Simulation summary

crystal, space group, case, functional, result, measured
Co2FeSi, #225, under +5.4% shear between [001] and [110], HSE06 hybrid DFT, density of states within about 0.2 eV of the Fermi level 0.109 states/eV per atom; spin polarisation near the Fermi level 100 %; largest spin moment on one atom 3.211 μB, "unstrained Co2FeSi (L2_1 full Heusler, Fm-3m): ordered moment 2.6 μB (for Fe, 300 K, XMCD at L2)"
Au4Zn2Al, #139, under biaxial strain of +2.4% in the (001) plane, revTPSS, density of states within about 0.2 eV of the Fermi level 0.298 states/eV per atom, -